PbGaBO<sub>4</sub> (Pnma) by DFT-r2SCAN → average volume per atom 12 Å³/atom; vs experimental value: volume 12.14 Å³/atom (299 K, diffraction)
Ni<sub>2</sub>GaS<sub>4</sub> (Fd-3m) by DFT-HSE06 → average volume per atom 16 Å³/atom